DFT results

Task: estimate the MS1 result for the (10$\bar{1}$1) La$_{6}$AuAg$_{2}$ surface (#164) (8.5 Å thick film).
Answer: density of states within about 0.2 eV of the Fermi level 1.237 states/eV per atom

Q: What does GGA-PBEsol give for Ge$_{6}$Si$_{5}$C (#25)?
A: The density of states within about 0.4 eV of the Fermi level is 0.108 states/eV per atom.

Q: What does r²SCAN give for the (110) PdSeI$_{2}$ surface (#2) (10.7 Å thick film)?
A: The electron affinity is 5.15 eV.

Q: What does TPSSh give for a neutral Y-on-In antisite (site 1 of 3) in Y2Sc3In3N8 (P-4m2) (32-atom cell)?
A: The calculated widest gap near the Fermi level is 1.478 eV and the calculated gap between filled and empty levels is 1.478 eV.

Task: estimate the r²SCAN result for the (11$\bar{2}$0) KNaTeBr$_{6}$ surface (#149) (7.3 Å thick film).
Answer: ionization energy 6.77 eV

Q: What does GGA-PBEsol give for O-site C (C$_{O}$) in Ti$_{6}$O (#163) (1 out of 6)?
A: The density of states within about 0.4 eV of the Fermi level is 0.836 states/eV per atom.

Q: What does CAM-B3LYP give for Se-site As (As$_{Se}$) (site 2 of 3) in Cs$_{2}$P$_{2}$MnSe$_{6}$ (#14) (x_As = 4.17%)?
A: The calculated widest gap near the Fermi level is 3.902 eV, the calculated gap between filled and empty levels is 3.902 eV, the net spin moment of the cell is 19 μB and the largest spin moment on one atom is 4.495 μB.
In experiments on undoped Cs2P2MnSe6 (P21/c), the band gap is 2.19 eV (powder, 295 K, diffuse reflectance).

Task: estimate the r²SCAN result for MgSeO$_{4}$ (#82).
Answer: bulk modulus 12 GPa

Task: estimate the r²SCAN result for a neutral In vacancy defect (Vac$_{In}$) in ordered In$_{0.5}$Ga$_{1.5}$NAs (#156) (32-atom host supercell).
Answer: mean outward shift of the defect site's first shell of neighbours -0.407 Å and largest shift of a host atom 0.520 Å

Q: What does HSE give for the (11$\bar{2}$0) BaOsF$_{6}$ surface (#148) (11.2 Å thick film) (remark: doubtful: it includes the strain energy of another functional's geometry)?
A: The surface energy is 0.17 J/m2.

Task: estimate the HSE result for the (110) TaRuAu surface (#107) (11.7 Å thick film) (remark: doubtful: it includes the strain energy of another functional's geometry).
Answer: surface energy 2.24 J/m2

Task: estimate the r2SCAN+D3(BJ)-ATM result for the (10$\bar{1}$0) ScAuIn surface (#194) (16.5 Å thick film).
Answer: density of states within about 0.2 eV of the Fermi level 0.575 states/eV per atom